Calculated properties

Within DFT-PBE, rocksalt YN (remark: without LO-TO splitting) is found to have a highest Γ-point phonon frequency of 175 1/cm.
Ba2SnGeF12 (space group C2/m) was studied in PET-MAD-S 1.6 (machine-learned potential) (remark: without LO-TO splitting), where its highest Γ-point phonon frequency equals 636 1/cm.
As measured, unstrained GaN (P63mc) has a highest zone-centre phonon of 692 cm⁻¹ (300 K, inelastic x-ray scattering). Within DFT-r2SCAN, wurtzite GaN (space group P6_3mc) (ε_biax = +2% in the (0001) plane, all other strains zero) (remark: without LO-TO splitting) is found to have a highest Γ-point phonon frequency of 670 1/cm.
NaCaAsO4 (space group Pnma) was studied in DFT-PBE (remark: without LO-TO splitting), where its highest Γ-point phonon frequency equals 835 1/cm.